Simulation summary

revPBE gives TiSiO4 in Cmmm, no. 65 a calculated direct gap Eg,dir of 1.148 eV.
GGA-PBE gives ordered KTa0.5Nb0.5O3 in R3m, no. 160 (at 6 GPa) (remark: doubtful) a direction-averaged hole mass mh (harmonic mean) of 1.403 m0.
HSE06@PBE predicts that ordered Cd0.25Mg0.75O in P3m1, no. 156 (+1.8% shear strain between [0001] and [11-20]) has a calculated direct gap Eg,dir of 2.570 eV.
GGA-PBEsol gives indium scandium oxide (InScO3) in R3c, no. 161 an electron effective mass of 0.38 m0.
TPSS gives PbSi2CGe2 in P3m1 (on the lattice of SnSi2CGe2) an electronic DOS in a window of about ±0.4 eV centered on the Fermi energy of 0.193 states/eV per atom.
r2SCAN+SOC gives wurtzite InSb in P63mc (started as Cmc21) (remark: doubtful) a second-order elastic constant C44 of 16.99 GPa, a Poisson's ratio νH in the Hill approximation of 0.290, a hardness (Vickers, empirical estimate) of 3.195 GPa, a polycrystalline longitudinal elastic wave velocity vl of 3.581 km s⁻¹, a transverse wave speed cT in a polycrystalline solid of 1.948 km s⁻¹ and a Debye temperature derived from elastic moduli of 197.4 K. Experiment gives InSb (F-43m) a Poisson's ratio of 0.298 (isotropic average of measured elastic constants), a Knoop hardness of 2.2 GPa, a longitudinal speed of sound of 3.8 km/s, a transverse speed of sound of 1.91 km/s (293 K) and a Debye temperature of 202 K.
GGA-PBEsol predicts that ordered Hf0.25Zr0.75Se2 in C2/c, no. 15 has an average first-shell bond length around the Se site of 3.004 angstrom.
r²SCAN predicts that manganese zirconium oxide (MnZrO3) in R3c, no. 161 has a calculated band gap Eg of 3.31 eV.
PBE+D4 gives alpha-quartz SiO2 in P3121, no. 152 (+1.5% biaxial strain in the (0001) plane, other dimensions held) (remark: doubtful) a direction-averaged hole mass mh (harmonic mean) of 3.785 m0.
LDA gives ordered Sn0.25Si0.75Se2 in P-4, no. 81 (remark: doubtful) a direction-averaged hole mass mh (harmonic mean) of 0.525 m0.
GGA-PBEsol gives ordered Cd0.4Zn0.6Se0.2Te0.8 in R3m, no. 160 an average volume per atom of 29.2 Å3/atom.
SCAN predicts that rock-salt InN has an average volume per atom of 12.5 Å3/atom. In experiments on InN (P63mc), the volume is 15.39 Å³/atom (diffraction).
HSEsol gives a 2D sheet of GeSe (on the lattice of GeS) an E_vac − E_CBM of 3.37 eV.
GGA-PBE gives Mn2CrCP in Cmcm, no. 63 an E_f of -0.24 eV atom⁻¹.
SevenNet-l3i5 (machine-learned potential) gives lithium titanium oxide (Li2TiO3) in Immm, no. 71 an energy relative to the C2/c ordering of 24.61 meV/atom.
GGA-PBEsol gives MgGeN2 in R3m, no. 160 (+1.5% biaxial strain in the (0001) plane, other dimensions held) (remark: without LO-TO splitting) a highest-frequency Γ mode without LO–TO splitting of 801 cm-1.
PET-OMAD-S (machine-learned potential) predicts that ordered ZnGe0.25Si0.75N2 in P-4, no. 81 has an average volume per atom of 10.5 Å3/atom.
r2SCAN+rVV10 predicts that WSSe in P-6m2, no. 187 has a calculated band gap Eg of 0.92 eV. Experimentally, WSSe (P3m1) has an optical gap of 1.84 eV (film, 1 layer, photoluminescence band centre).
PBEsol+D3 gives delafossite CuAlO2 in R-3m a bulk modulus of 182 GPa. Measurements on CuAlO2 (R-3m) find a bulk modulus of 200 GPa (high-pressure X-ray diffraction).
PBE+D3(BJ) predicts that ordered MoSe1.5Te0.5 in P3m1, no. 156 has a calculated band gap Eg of 0.57 eV. In experiments on MoSe1.5Te0.5 (alloy, P63/mmc), the optical gap is 1.42 eV (1 layer, photoluminescence peak).
LDA gives vacancy-ordered double perovskite Cs2TeCl6 in Fm-3m, no. 225 (-1% uniaxial strain along [110]) (remark: doubtful) a direction-averaged hole mass mh (harmonic mean) of 1.550 m0.
MACE-MPA-0 (machine-learned potential) predicts that HgCdSeTe in R3m (on the lattice of HgZnSeTe) (remark: without LO-TO splitting) has a highest-frequency Γ mode without LO–TO splitting of 170 cm-1.
PET-OMat-S (machine-learned potential) predicts that molybdenum sulfide (Mo2S3) in P21/m, no. 11 (-1.2% biaxial strain in the (100) plane) has an energy relative to the unstrained structure of 2.690 meV/atom and a direction-averaged in-plane stress σip (positive for tension) of -2.232 GPa.
SevenNet-l3i5+D3(BJ) (machine-learned potential) predicts that LiAg2SbI6 in P4/m, no. 83 has a wavenumber of the lowest-lying optical phonon at the Brillouin zone centre (negative if imaginary) of -56.32 cm-1.